Calculated properties

At the r2SCAN+D4 level, Y2Te3 (C2/m) shows a bulk modulus of 24 GPa.
At the r²SCAN level, Cd$_3$BeO$_4$ (No. 62) shows a density of 6.40 g/cm³, an energy above competing phases of 127 meV/atom and a cohesive energy of 3.86 eV/atom.
At the HSE level, SrTa$_2$O$_6$ (No. 60) shows a computed band gap of 6.01 eV. Experimentally, SrTa2O6 (phase not stated) has a band gap of 4.4 eV (powder).
According to r2SCAN+rVV10, V14Mo14O76Te (R3) has a density of 3.85 g/cm³, an energy above competing phases of 129 meV/atom and a cohesive energy of 5.70 eV/atom.
According to r²SCAN, Pt (No. 194) has a volume of 15.3 Å³ per atom. When Pt (Fm-3m) is measured, the volume is 15.09 Å³/atom (diffraction).
At the GW (G0W0@r2SCAN) level, KMg$_2$BiTe (No. 62) (start: r²SCAN) shows a computed band gap of 2.13 eV.
According to r²SCAN, the (112) surface of La2BiO2 (Cmce) has a surface energy of 0.78 J/m².
According to r2SCAN+rVV10, Zr2Al2SiTe (Cmcm) has a formation energy of -0.63 eV per atom.
According to r²SCAN, Li2GdScNb20O32 (P1) has a density of 5.94 g/cm³, an energy above competing phases of 114 meV/atom and a cohesive energy of 6.67 eV/atom.
According to r²SCAN, AgTi$_8$P$_4$S$_8$ (No. 166) has a formation energy of -1.32 eV per atom.
At the HSE level, SiTeCl$_2$ (No. 63) shows a computed band gap of 3.06 eV.
At the HSE level, Cs$_2$PtTe$_2$ (No. 71) shows a computed band gap of 1.77 eV.
At the r2SCAN+U level, columbite-type NiNb$_2$O$_6$ (remark: the magnetic order is undecided) shows a largest atomic moment of 1.70 μB, a magnetisation of 0.23 T and a lead of parallel spins over the best other order of 0.0 meV per magnetic atom.
According to r2SCAN+rVV10, Ag3In2(PO4)3 (C2/c) has a bulk modulus of 103 GPa.
According to r²SCAN, FeNiSb (No. 216) has a computed band gap of 0.00 eV.
At the the study of doping limits (r2SCAN, against HSE06's band edges) level, In$_3$AlP$_4$ (No. 215) shows a n-type doping limit below the conduction-band bottom of -0.45 eV, a p-type doping limit above the valence-band top of -0.15 eV and a lower doping limit of -0.45 eV.
According to the study of doping limits (r2SCAN+rVV10, against HSE06's band edges), B$_3$Se$_2$S (No. 12) has a p-type doping limit above the valence-band top of -1.61 eV and a n-type doping limit below the conduction-band bottom of 0.26 eV.
At the r²SCAN level, LiIr$_2$O$_4$ (No. 10) shows a density of 9.58 g/cm³, an energy above competing phases of 198 meV/atom, a cohesive energy of 4.86 eV/atom and a states at Fermi level of 0.26 per eV per atom.
At the r²SCAN level, a neutral N vacancy in Mn3TiN4 (P4/mmm) (N-rich) shows a formation energy of 0.62 eV.
According to r²SCAN, the (11-20) surface of Nb5N6 (P63/mcm) has a surface energy of 2.25 J/m².
According to r2SCAN+rVV10, MgBe$_3$Te$_4$ (No. 115) has a bulk modulus of 54 GPa.
According to r²SCAN, the (100) surface of Sr$_8$O$_7$ (No. 225) has a surface energy of 0.48 J/m².
According to TASK, Dy$_2$O$_3$ (No. 60) (remark: 4f levels left out) has a computed excess of the least direct gap over the band gap in TASK of 0.00 eV.
According to r2SCAN+rVV10, Se$_{10}$O$_{19}$ (No. 26) has a volume of 14.9 Å³ per atom.